Simulation summary

Formula; Space group; System; Method; Remark; Result; experimental value
chalcopyrite MgSiN2; I-42d; -; r²SCAN; -; volume per atom 10.6 Å³/atom; -
CdZn15Si8O40; P1; (11-1) surface; r²SCAN; may be polar; surface energy per unit area 1.03 J/m²; -
Ca8N; Fm-3m; -; r²SCAN; -; "crystal density 1.73 g/cc; cohesive energy of the solid 2.63 eV atom⁻¹; Fermi-level density of states 0.727 per eV per atom"; -
calcite-type GaBO3; R-3c; spin-restricted; HSE; -; volume per atom 8.6 Å³/atom; GaBO3 (R-3c): volume 8.53 Å³/atom (100 K, diffraction)
DyMnAl; Imma; -; r²SCAN; -; volume per atom 19.9 Å³/atom; -
Sr7Pa4WF44; P1; -; r²SCAN; -; "shear modulus 14 GPa; E 37 GPa"; -
Sr2Nb5O9; P4/mmm; -; r²SCAN; -; formation energy from the elements -2.80 eV atom⁻¹; -
tetragonal AgInS2; -; -; HSE; -; "calculated smallest direct gap 1.47 eV; calculated E_g^SOC 1.46 eV"; band gap 1.9 eV (chalcopyrite, 298 K, low-temperature form), band gap 1.9 eV (chalcopyrite, direct, at unspecified low temperature, electroreflectance)
Cu3PSe4; Pmn21; -; HSE; -; calculated bandgap 1.29 eV; band gap 1.35 eV (optical band gap)
Ba8Zr7VO24; I4/mmm; -; r2SCAN0; -; volume per atom 14.3 Å³/atom; -
Li2CaSiO4; Pmn21; (010) slab; r2SCAN+rVV10; -; "EA (semi-local DFT) 0.35 eV; ionization potential (semilocal DFT) 6.14 eV"; -
Ca2Zn17; R-3m; -; r²SCAN; -; "shear modulus 47 GPa; E 118 GPa"; -
CaPd2Cu; I4/mmm; -; r²SCAN; -; calculated bandgap 0.00 eV; -
Co7Ir3; Amm2; (111) slab; r²SCAN; -; surface energy per unit area 2.52 J/m²; -
V6SnAs; Pm-3; -; r²SCAN; -; "shear modulus 90 GPa; E 233 GPa"; -
Ga2GeSe; I-42d; -; rev-vdW-DF2; -; formation energy from the elements -0.28 eV atom⁻¹; -
Cd2SnSiP4; I-4; Se on the P site; the study of a defect in HSE06 (with r2SCAN's lattice and size correction); -; "depth of the defect donor level from the conduction band edge (HSE06 hybrid functional) 0.07 eV; defect acceptor ionization energy E_A − E_V calculated with HSE06 1.90 eV; deepest defect level from the nearest band edge (HSE06) 0.07 eV"; -
wurtzite GaP; -; -; r2SCAN, without spin-orbit coupling, over all directions; -; CBM effective mass 0.30 m_e; GaP (F-43m): electron mass 0.25 m_e (n-type, cyclotron mass, B along [100], pulsed-field cyclotron resonance)
Na2ZnSe2; Ibam; -; G₀W₀@r2SCAN (with r2SCAN's spin-orbit coupling added); -; "calculated direct bandgap E_g,dir (G0W0 with SOC) 3.57 eV; calculated G0W0+SOC direct–fundamental gap difference 0.00 eV"; -
BaPtBi; Pnma; -; r2SCAN+rVV10; -; incompressibility 64 GPa; -
FeGa3; P42/mnm; interstitial S; r²SCAN; -; "E_bind (single S interstitial) -0.59 eV; relaxation volume Ω_rel of an interstitial sulfur atom 16.2 Å³; difference in total cell magnetic moment (with minus without one interstitial S atom) 0.00 Bohr magnetons"; -
Sr2Zn3Ge; Fmmm; -; r2SCAN+rVV10; -; "crystal density 5.07 g/cc; E_hull (compound itself excluded from the hull) 49 meV/atom; cohesive energy of the solid 2.57 eV atom⁻¹; Fermi-level density of states 0.46 per eV per atom"; -
CeAsS; Pnma; (211) slab; r2SCAN+rVV10; -; E_vac − E_F 3.20 eV; -
AgZn2AlS4; I-42m; -; HSE; -; calculated bandgap 3.14 eV; -